| compound | symmetry | case | theory | remark | result | measured |
|---|---|---|---|---|---|---|
| Ge3Si | #166 | under biaxial strain of +1% in the (0001) plane | Tersoff (force field) | - | lowest zone-center optical phonon frequency (negative if imaginary) 75.10 cm⁻¹ | - |
| MoK2Cl6 | #225 | - | SCAN | - | magnetic moment 0.2 μB per atom | - |
| WC | #63 | at the lattice parameters of WB | DFT (PBE) | - | calculated E_gap 0.0 eV | unstrained WC (P-6m2): band gap 0 eV (a metal, no gap) |
| PtZnRb2Cl6 | #164 | - | DFT (r2SCAN) | - | atomic volume 26 A^3/atom | - |
| Na4SSe | #123 | - | r²SCAN+D3(BJ) | doubtful | m_h* (harmonic average over directions) 0.967 m_e | - |
| Bi3Eu | #123 | under biaxial strain of -0.75% in the (001) plane | DFT (PBEsol) | doubtful: the k-mesh, or the interpolation on it, may be too coarse | a-axis length 4.859 angstrom; cell parameter along the c axis 5.031 angstrom; mean nearest-neighbor separation 3.436 angstrom; d_min(Bi–first shell) 3.436 angstrom; maximum first-shell bond length around bismuth 3.497 angstrom | - |
| BiZnBa2Sb | #46 | (100)-plane biaxial strain: +2.4%, cell clamped out of plane | DFT (PBE) | - | calculated minimum vertical band gap 0.503 eV | - |
| B2NP | #38 | at 1 GPa | optB88-vdW | - | calculated minimum vertical band gap 1.275 eV | - |
| Zn2CuO3 | #156 | - | vdW-DF-C09 | - | density of states within about 0.2 eV of the Fermi energy 0.496 states/eV per atom | - |
| InLi2Cl5 | #87 | - | SevenNet-l3i5 (machine-learned potential) | - | C44 5.10 GPa; isotropic Poisson ratio (VRH) 0.293; longitudinal wave velocity of the polycrystalline aggregate 3.509 km/s; speed of sound (shear waves, polycrystal) 1.899 km/s; elastic-constant Debye temperature T_D 219.8 K | - |
| 3R-MoS2 | #160 | under biaxial strain of +0.5% in the (0001) plane | HSE06@PBE | - | calculated minimum vertical band gap 2.211 eV | - |
| monoclinic BiBaO3 | #12 | (100)-plane biaxial strain: +3%, cell clamped out of plane | DFT (PBE) | - | mean nearest-neighbor separation 2.327 angstrom; d_min(O–first shell) 2.171 angstrom; maximum first-shell bond length around oxygen 2.391 angstrom | - |
| MoSSe | #156 | - | PBE+D3(BJ) | - | a-axis length 3.210 angstrom; cell parameter along the c axis 24.75 angstrom; crystallographic density D_x 6.225 g/cm^3; mean nearest-neighbor separation 2.453 angstrom | MoSSe (P3m1): a = 3.25 Å (film, 1 layer, 13 K, STM height profile) |
| MnZrCaSrO6 | #47 | - | DFT (PBE) | - | magnetic moment 0.3 μB per atom | - |
| In4NPAs2 | #1 | ordered P1 structure with 58% unlike-atom pairs | PET-OMat-S (machine-learned potential) | - | longitudinal wave velocity of the polycrystalline aggregate 4.227 km/s; speed of sound (shear waves, polycrystal) 2.286 km/s; elastic-constant Debye temperature T_D 260.0 K | - |
| Si5Ge3Sn2 | #160 | under biaxial strain of -0.75% in the (0001) plane | DFT (PBE) | - | density of states within about 0.2 eV of the Fermi energy 0.069 states/eV per atom; energy difference ΔE with respect to the unstrained lattice 1.406 meV per atom; ⟨σ_∥⟩ (tension positive) -1.153 GPa | - |
| Ti2SrBaO6 | #225 | under biaxial strain of +1.5% in the (110) plane | DFT (PBE) | - | calculated minimum vertical band gap 1.638 eV | Ti2SrBaO6 (alloy, Pm-3m): smallest direct gap 3.96 eV (film, optical transmittance) |
| LaGa6 | Pm-3m | - | MACE-MPA-0 (machine-learned potential) | - | heat of formation 0.2 eV atom⁻¹ | - |
| HgZn5Te6 | Cm | - | DFT-LDA | - | calculated minimum vertical band gap 0.964 eV | - |
| SnSi5Ge5C | #6 | - | DFT (PBEsol) | - | d_min(Sn–first shell) 2.220 angstrom; maximum first-shell bond length around tin 2.220 angstrom | - |
| Co3Fe13 | #123 | - | DFT (r2SCAN) | - | magnetic moment 2.5 μB per atom | - |
| ZrSnSe4 | - | sheet | DFT-LDA | - | work function Φ 6.0 eV | - |
| Sc2O3 | #167 | at 4 GPa | AM05 | - | atomic volume 11 A^3/atom | Sc2O3 (Ia-3) at ambient pressure: volume 11.80 Å³/atom (diffraction) |
| MgZnO2 | P-6m2 | +0.8% uniaxial strain along [0001] | HSE06@PBE | - | calculated E_gap 3.0 eV | Mg0.5Zn0.5O (alloy): band gap 4.5 eV (film, metastable solid solution) |